When cristobalite-type BAsO4 (I-4) is calculated with HSE06 hybrid DFT, the calculated smallest direct band-gap energy E_g,dir is 7.24 eV and the calculated E_g (with SOC) is 6.85 eV.
We ran r²SCAN+rVV10, without spin-orbit coupling, at 300 K on Ag3VO4 (C2/c) and found that its electron density-of-states effective mass is 2.64 m_0 and its m*_DOS,h is 2.45 m_0.
We ran perturbation theory (r²SCAN) on pyrite-type MgSe2 and found that its electronic dielectric constant supplied to AMSET is 6.4.
We ran Boltzmann equation in r²SCAN+rVV10, with Hf's mass set to 232 on half-Heusler HfPtSn (temperature: 300, grain: 20, mass of: Hf, mass: 232.0) and found that its average lattice thermal conductivity at 300 K for a grain size of 20 nm (BTE, r2SCAN, atomic mass of one element modified) is 4.49 W m⁻¹ K⁻¹.
We ran r²SCAN+rVV10 on BaAs2 (Pc) and found that its max. principal κ_L (300 K, BTE, r2SCAN) is 0.74 W m⁻¹ K⁻¹ and its Δκ_L/κ_L from natural to isotopically pure composition (r2SCAN+vdW, 300 K) is 0.04 %.
When BaTe3 (P-421m) is calculated with r2SCAN meta-GGA, the κ_lat along the a axis at 300 K from the phonon Boltzmann equation in r2SCAN is 0.59 W m⁻¹ K⁻¹, the lattice thermal conductivity along the b axis at 300 K (BTE, r2SCAN) is 0.59 W m⁻¹ K⁻¹, the lattice thermal conductivity along [001] at 300 K obtained by solving the BTE with r2SCAN force constants is 0.69 W m⁻¹ K⁻¹, the κ-weighted median phonon MFP (r2SCAN, BTE, 300 K) is 7.1 nm, the direction-averaged phonon thermal conductivity of the isotopically pure crystal at 300 K from the Boltzmann transport equation with r2SCAN is 0.62 W m⁻¹ K⁻¹ and the proportion of heat-carrying phonon scattering due to four-phonon interactions in an r2SCAN BTE calculation at 300 K is 10.2 %.
When chalcostibite CuSbS2 (gap: HSE06, wavelength: 589, thickness: 500) is calculated with r²SCAN+rVV10, the calculated Kane parameter E_p for the transition across the lowest direct bandgap is 0.14 eV.
We ran HSE06 hybrid DFT on Al3O3(PO4) (R3m) and found that its lattice contribution to the thermal conductivity at 300 K, maximum over all directions (Boltzmann transport, HSE06) is 14.08 W m⁻¹ K⁻¹.
We ran r2SCAN meta-GGA on KVO3 (Pbcm) and found that its volume per atom is 15.7 A^3/atom. In experiments on it, the volume is 15.87 Å³/atom (diffraction).
We ran r²SCAN, with independent particles on Fe3Co4Ge (P4/mmm) and found that its Im(ñ) of the film at 193 nm is 1.82, its n (film, λ = 193 nm) is 1.81 and its thickness for OD 3 at 193 nm is 59 nm.
When β-Zn2V2O7 (C2/m) is calculated with r2SCAN meta-GGA, the formation energy per atom is -2.22 eV atom⁻¹.
When Y3MgO (Pm-3m) is calculated with r2SCAN meta-GGA, the density is 4.51 g/cc, the formation energy with respect to competing phases is 28 meV atom⁻¹, the atomisation energy per atom is 4.69 eV atom⁻¹ and the electronic DOS g(E_F) is 0.45 per eV per atom.